We ran PBEsol on a monoclinic SnGeTe2(010) slab in Cm (d_slab = 12.9 Å) and found that its ionization potential is 4.6 eV.
We ran HSE06 on a trigonal HgCd2SeTe2(11-20) slab in P3m1 (d_slab = 9.0 Å) and found that its ionization potential is 5.7 eV.
We ran PW91 on a film, in (11-20) orientation, of AlGaN2 (≈8 Å thick, Al → Sc substitution at the outermost Al sites) and found that its ionization potential is 4.5 eV.
We ran LDA on a sheet of Sb2Se3 in Pnma (2 layers) and found that its ionization potential is 5.2 eV. In experiments on Sb2Se3 (orthorhombic, Pbnm setting, Pnma), the ionisation energy is 5.13 eV ((100) face, XPS valence band edge and secondary electron cut-off).
We ran PBEsol on the (010) surface of Sc4AlGaN6 in C2/m (13.8 Å film) and found that its ionization potential is 3.4 eV.
When a tetragonal SnSiO4(100) slab in P-421m (d_slab = 4.5 Å) is calculated with r2SCAN, the ionization potential is 8.3 eV.
We ran PBE on a nanosheet of Pt4S4TeSe3 (remark: doubtful) and found that its ionization potential is 6.2 eV.
We ran PBEsol on a rhombohedral AlGaO3(11-20) slab in R-3 (d_slab = 7.4 Å) and found that its ionization potential is 7.1 eV.